Within PBEsol, rhombohedral In2Ga2PSb3 [R3m] is found to have an E_form of -0.11 eV/atom.
monoclinic In2Ga2AsP3 [C2] was studied in LDA, where its average volume per atom equals 22.8 Å^3/atom.
Within r2SCAN, wurtzite ZnO [P63mc] (+0.5% uniaxial strain along [1-100]) is found to have a lowest zone-center optical phonon frequency (negative if imaginary) of 92.03 cm^-1, a direction-averaged lattice contribution to the thermal conductivity at 300 K of 49.12 W/mK, a basal-plane (⊥ c) lattice thermal conductivity at T = 300 K of 47.59 W/mK, a lattice thermal conductivity κL along c at 300 K of 52.18 W/mK and an isotropic average of the lattice thermal conductivity tensor at 300 K in the absence of isotopic disorder of 54.56 W/mK. In the lab, unstrained ZnO (P63mc) shows a thermal conductivity of 42 W/(m K) (in the basal plane, 295 K, time-domain thermoreflectance) and a thermal conductivity of 54 W/(m K) (single crystal, along c, 300 K). In the lab, unstrained ZnO (wurtzite, P63mc) shows a thermal conductivity of 60 W/(m K) (300 K).
Within WC, orthorhombic MgCd2HgO4 [Cmmm] is found to have an average volume per atom of 12.5 Å^3/atom.